Simulation summary

At the r2SCAN level, Al6GaP4As3 (R3m) shows a volume of 21.5 Å³/atom.
At the PBEsol level, TiPdGe (Pnma) shows a volume of 15.2 Å³/atom. As measured, TiPdGe (P-62m) has a volume of 15.52 Å³/atom (293 K, diffraction).
At the HSE06 level, Ga4Al2N5P (Cm) (at 6 GPa) shows a calculated VBM–CBM gap of 1.14 eV.
At the rev-vdW-DF2 level, Bi2Ge3O9 (P6_3/m) (-1.2% biaxial strain in the (11-20) plane) shows a CBM effective mass of 1.04 m_0.
According to r2SCAN+rVV10, Sn2MnSe3S3 (Cm) (+1.5% biaxial strain in the (001) plane) has a volume of 23.8 Å³/atom.
According to MACE-MPA-0 (machine-learned potential), Zn2GaAl3O8 (Cm) has a compression modulus of 184 GPa.
At the DD-PBE0 level, C8H32B6CrO2 (P21/c) (at 6 GPa) (remark: not the ground state; doubtful: the run may have ended in a false, metastable or unconverged electronic or spin state) shows a magnetic moment of 0.04 μB/atom.
According to HSE06+D3(BJ), Hf4O4TeS3 (I4mm) has a calculated lowest direct band-gap energy E_dir of 2.097 eV and a median photon energy hν for optical transitions of 6.417 eV.
At the GFN1-xTB (tight binding) level, GeSi13 (Cm) (+1.6% uniaxial strain along [010], other dimensions held) shows a harmonic average of the effective mass of holes over crystal directions of 0.302 m_0.
According to rVV10, C5H6N2O4 (P-1) (at 6 GPa) has a volume of 7.7 Å³/atom. When C5H6N2O4 (P-1) at ambient pressure is measured, the volume is 9.88 Å³/atom (293 K, diffraction).
According to TM, AlVNb2O8 (Cm) (spins alternating (110) planes) (remark: doubtful: it includes the strain energy of another functional's geometry) has a ΔE with respect to the FM-initialized state of -22.16 meV per V atom.
According to HSE06, CdHfSi2O7 (C2) has a CBM effective mass of 0.49 m_0.
At the SCAN+rVV10 level, TiW2AlC2 (P6_3/mmc) (+3% biaxial strain in the (0001) plane) shows a DOS near EF (about ±0.4 eV) of 0.436 states/eV per atom.
At the r2SCAN+rVV10 level, H4GeNI3 (R3) (remark: doubtful: it relaxed to a cell whose proportions differ from the given one's by over 8%) shows a lowest photon energy hν with α ≥ 10 μm⁻¹ of 1.820 eV, a reflectance at 589 nm of 34.01 %, a n(589 nm) of 3.490, a k at 589 nm of 0.998, a n(193 nm) of 2.174 and a k at 193 nm of 0.912.
At the AM05 level, La2Rh4FeSb3 (P-4m2) shows a DOS near EF (about ±0.2 eV) of 0.734 states/eV per atom, a degree of spin polarisation around EF of -17.84 % and a maximum local spin moment of 2.886 μB.
According to PET-OMAD-S+D3(BJ) (machine-learned potential), C2N4O4S3 (C2/c) (at 3 GPa) has a volume of 12.5 Å³/atom. As measured, C2N4O4S3 (C2/c) at ambient pressure has a volume of 15.61 Å³/atom (293 K, diffraction).
According to HSE06, BaCa3Se4 (I4/mmm) has a calculated VBM–CBM gap of 2.92 eV.
At the TASK level, CsScH2P2O8 (P2_1/c) (+4.5% uniaxial strain along [100]) shows a calculated VBM–CBM gap of 6.19 eV.
At the PBEsol level, ScGeIO6 (P312) (on the lattice of ScPbIO6) shows a reflectance at 589 nm of 21.52 %, a n(589 nm) of 2.636 and a k at 193 nm of 1.351.
At the PET-OMat-S (machine-learned potential) level, LaLuN2 (P4/mmm) shows an isotropic shear modulus μ (Hill approximation) of 90.98 GPa, an aggregate Young's modulus Y (VRH) of 223.8 GPa, a C11 of 253.6 GPa, a C12 of 81.54 GPa, a C13 of 77.28 GPa and a C33 of 263.8 GPa.
According to PBEsol, VNi3AlGa (P4mm) has a calculated density of 7.642 g/cm3, an average nearest-neighbor distance ⟨dNN⟩ of 2.489 Å, an a-axis lattice constant of 2.679 Å, a unit-cell parameter c of 9.800 Å and a mean distance between the vanadium site and the 12 closest atoms of 2.584 Å.
At the r2SCAN level, CeV2 (P6/mmm) shows a C44 of -18.14 GPa.
According to PET-OMat-S (machine-learned potential), HfZr3P4 (P-6m2) (P-6m2 order with 15% unlike pairs) has an E_f of -1.39 eV per atom.
At the v2-sregTM level, Zr2PdSi2 (Immm) (at 1.5 GPa) shows a DOS near EF (about ±0.2 eV) of 0.609 states/eV per atom.